DFT results

In3AlO6 (R3, No. 146) was studied in HSE06 hybrid DFT, where its calculated energy band gap equals 3.46 eV.
Within DFT (PBEsol), the (201) surface of Th3UC4 (Cmmm) is found to have a γ_surf of 1.15 J m-2.
The (0001) surface of V2W4B2C5 (P-6m2) was studied in r2SCAN meta-GGA, where its γ_surf equals 3.63 J m-2.
Within r2SCAN meta-GGA, PbZnO2 (P63mc, No. 186) is found to have a net magnetic moment μ of 0.00 Bohr magnetons per atom.
Within r2SCAN+rVV10, SnGe2Si2 (C2, No. 5) is found to have a volume of 23.5 A^3/atom.
Within HSE06 hybrid DFT, stannite copper zinc germanium selenide (I-42m, No. 121) is found to have a volume of 22.1 A^3/atom. As measured, it has a volume of 21.73 Å³/atom (diffraction).
Within r2SCAN meta-GGA, TaReO6 (P21, No. 4) is found to have a rigidity modulus of 52 GPa and a Young's modulus E of 111 GPa.
Within HSE06 hybrid DFT, CaS (P63/mmc) is found to have a calculated minimum direct band gap of 4.16 eV. In the lab, CaS (NaCl type, Fm-3m) shows a smallest direct gap of 5.34 eV (single crystal, 2 K, direct gap at X point).
SiAsS (Pnna, No. 52) was studied in HSE06+D3, where its volume equals 21.6 A^3/atom.
Within r2SCAN meta-GGA, LuYBi2 (R-3m, No. 166) is found to have a ΔH_f of -1.03 eV/atom.
Co5Pt4Ga3 (C2/m, No. 12) was studied in r2SCAN meta-GGA, where its crystal density equals 13.54 g/cc, its energy relative to competing phases equals 113 meV per atom, its E_coh per atom equals 4.85 eV/atom and its DOS at the Fermi level equals 0.51 per eV per atom.
Ni2Pt3Ag2 (I4/mmm, No. 139) was studied in r2SCAN meta-GGA (remark: the magnetic order is undecided), where its maximum local magnetic moment equals 1.03 μB, its magnetization equals 0.00 T, its magnitude of the spin polarisation of the Fermi-level density of states equals 0.00 % and its energy change from FM to the most stable non-FM ordering equals -2 meV per magnetic atom.